Computed values

According to HSE06 hybrid DFT, F₃HgNa in Pnma has a calculated least direct gap of 2.85 eV. At the HSE06 hybrid DFT level, F₅SbSr in Pbcm shows a calculated least direct gap of 6.33 eV and a calculated band gap with spin-orbit coupling of 6.13 eV. At the HSE06 hybrid DFT level, 1T-S₂Sn shows a calculated least direct gap of 2.61 eV. When it is measured, the smallest direct gap is 2.88 eV (optical measurement). According to HSE06 hybrid DFT, BaAu2SnS4 in I222 has a calculated least direct gap of 1.85 eV. At the r²SCAN+rVV10 level, BaPbTe₂ in R3̄m shows a calculated least direct gap of 1.99 eV. At the HSE06 hybrid DFT level, scheelite-type ErO₄V (remark: 4f levels left out) shows a calculated least direct gap of 4.27 eV. According to HSE06 hybrid DFT, AsBe₄GaTe₄ in Imm2 has a calculated least direct gap of 2.64 eV. At the HSE06 hybrid DFT level, Br₃GeRb in Pc shows a calculated least direct gap of 2.51 eV. According to r²SCAN+rVV10, ordered Sr₀.₅Ca₀.₅O in R3̄m has a calculated least direct gap of 4.07 eV. According to HSE06 hybrid DFT, AlCuS₃Tl₂ in Cm has a calculated least direct gap of 2.14 eV. At the HSE06 hybrid DFT level, beta-Cd₃O₆Te shows a calculated least direct gap of 2.48 eV. According to HSE06 hybrid DFT, Ba2Sb2O5 in P21/c has a calculated least direct gap of 2.62 eV.